HSE06 hybrid DFT predicts that tetragonal Al1 Mo2 Ni3 in P4/mmm (remark: without LO-TO splitting) has a highest optical phonon frequency at Γ of 341 cm⁻¹.
r2SCAN+rVV10 predicts that tetragonal Al1 Ga1 Ir4 Ni2 in P4/mmm (remark: doubtful; without LO-TO splitting) has a highest optical phonon frequency at Γ of 351 cm⁻¹.
r2SCAN+D3(BJ) gives CS2 in P42/mnm (at 0.5 GPa) (remark: without LO-TO splitting) a highest optical phonon frequency at Γ of 1542 cm⁻¹. Experimentally, CS2 (Cmce) at ambient pressure has a highest zone-centre phonon of 1530 cm⁻¹ (ATR infrared).
DFT-LDA gives GaBiTe2 in R-3m (remark: without LO-TO splitting) a highest optical phonon frequency at Γ of 125 cm⁻¹.
EAM (force field) gives Ta3MoCo2Cu2 in P4mm (remark: doubtful: it relaxed to a cell whose proportions differ from the given one's by over 8%; without LO-TO splitting) a highest optical phonon frequency at Γ of 234 cm⁻¹.
MACE-MPA-0+D3(BJ) (machine-learned potential) gives orthorhombic La1 Lu1 Se3 in Pnma (remark: without LO-TO splitting) a highest optical phonon frequency at Γ of 207 cm⁻¹.
DFT (PBEsol) gives tetragonal Cu1 Ni4 Rh5 in P4/mmm (remark: without LO-TO splitting) a highest optical phonon frequency at Γ of 273 cm⁻¹.
GFN1-xTB (tight binding) gives tetragonal Ag5 Br4 F1 in I4/mmm (remark: without LO-TO splitting) a highest optical phonon frequency at Γ of 251 cm⁻¹.
SevenNet-l3i5 (machine-learned potential) gives SrCaSc4O8 in Amm2 (remark: without LO-TO splitting) a highest optical phonon frequency at Γ of 631 cm⁻¹.
PET-OMAD-S+D3(BJ) (machine-learned potential) predicts that monoclinic Au1 Ca1 Cu1 Ge1 S4 in C2 (remark: without LO-TO splitting) has a highest optical phonon frequency at Γ of 409 cm⁻¹.
PET-MAD-S 1.6 (machine-learned potential) predicts that rhombohedral C3 Ge13 in R3m (remark: without LO-TO splitting) has a highest optical phonon frequency at Γ of 700 cm⁻¹.
MACE-MPA-0 (machine-learned potential) gives GaAl3N2P2 in P3m1 (remark: without LO-TO splitting) a highest optical phonon frequency at Γ of 651 cm⁻¹.
r2SCAN meta-GGA gives orthorhombic Fe3 Ti5 in Cmmm (remark: without LO-TO splitting) a highest optical phonon frequency at Γ of 339 cm⁻¹.
PET-OMat-S (machine-learned potential) gives rhombohedral Cd3 Se2 Sn2 Te3 in R-3m (remark: without LO-TO splitting) a highest optical phonon frequency at Γ of 150 cm⁻¹.
DFT (PBEsol) predicts that SrRu2Ga5 in Immm (remark: without LO-TO splitting) has a highest optical phonon frequency at Γ of 308 cm⁻¹.
PET-OMat-S (machine-learned potential) gives triclinic Ag2 S1 Si1 Te3 Zn1 in P1 (remark: without LO-TO splitting) a highest optical phonon frequency at Γ of 419 cm⁻¹.